tetragonal GaHgAg<sub>6</sub> (No. 123) | LDA | volume: 16.5 Å³/atom
monoclinic AgLaSrSe<sub>3</sub> (No. 12), +1.5% biaxial strain parallel to (010) | PBEsol | volume: 27.5 Å³/atom
orthorhombic GaAl<sub>2</sub>Zn<sub>3</sub>Pt<sub>6</sub> (No. 65) | r2SCAN | volume: 14.3 Å³/atom
hexagonal InTi<sub>2</sub>N (No. 194), ε_[1-100] = -1.6%, uniaxial | PBEsol | volume: 13.9 Å³/atom
Zr7C3N4 (R-3m), -0.5% uniaxial strain along [11-20] | PBEsol | volume: 12.2 Å³/atom
Sc3Co2Zn (P4/mmm) | LDA (remark: not the ground state; doubtful) | volume: 15.1 Å³/atom
monoclinic Sn<sub>3</sub>Cl<sub>8</sub> (No. 14) | r2SCAN+rVV10 | volume: 27.0 Å³/atom
trigonal Al<sub>3</sub>Cu<sub>5</sub>Ag<sub>4</sub> (No. 156) | r2SCAN | volume: 14.2 Å³/atom
monoclinic MgPbSe<sub>2</sub> (No. 8) | PET-OMat-S (machine-learned potential) | volume: 25.4 Å³/atom
tetragonal Cs<sub>2</sub>SCl<sub>2</sub>Br<sub>4</sub> (No. 139) | PET-MAD-S 1.6 (machine-learned potential) | volume: 33.3 Å³/atom
Hf2TiRu (P4/mmm), -0.75% biaxial strain in the (001) plane | PBEsol | volume: 17.7 Å³/atom
LuVF6 (Fm-3m) | r2SCAN | volume: 16.8 Å³/atom
triclinic HgLi<sub>2</sub>GeS<sub>3</sub>Se (No. 1), P1 atomic arrangement with 67% mixed pairs | PBEsol | volume: 22.2 Å³/atom
tetragonal Ru<sub>2</sub>MoNb<sub>3</sub> (No. 123), -1% biaxial strain parallel to (001) | r2SCAN | volume: 15.9 Å³/atom
tetragonal Hf<sub>3</sub>MgN<sub>4</sub> (No. 139), ε_[001] = +0.75%, uniaxial | mBEEF | volume: 11.1 Å³/atom
monoclinic InCd<sub>2</sub>AgS<sub>4</sub> (No. 8) | N12 | volume: 24.5 Å³/atom
rhombohedral MoNbS<sub>4</sub> (No. 160) | GFN1-xTB (tight binding) (remark: doubtful: it relaxed to a cell whose proportions differ from the given one's by over 8%) | volume: 16.8 Å³/atom
AuInF5 (P4/n) | r2SCAN+D3(BJ) | volume: 14.9 Å³/atom
C10H24P2O4 (C2/m) | r2SCAN+D3(BJ) | volume: 9.3 Å³/atom
orthorhombic Co<sub>4</sub>Ru<sub>2</sub>NbTa (No. 25) | MACE-MPA-0 (machine-learned potential) | volume: 13.1 Å³/atom
trigonal Al<sub>5</sub>InP<sub>2</sub>As<sub>4</sub> (No. 156), pressure: 1 GPa | r2SCAN | volume: 22.6 Å³/atom
orthorhombic Nb<sub>6</sub>PbS<sub>16</sub> (No. 38), pressure: 2 GPa | r2SCAN | volume: 22.1 Å³/atom
rock salt ScN (No. 225) | LDA | volume: 10.8 Å³/atom; vs lab value: volume 10.94 Å³/atom (diffraction)
413 MAX phase AlTi<sub>4</sub>N<sub>3</sub>, +2% biaxial strain parallel to (10-10) | GFN1-xTB (tight binding) | volume: 10.5 Å³/atom; vs lab value: unstrained AlTi4N3 (P63/mmc): volume 11.33 Å³/atom (diffraction)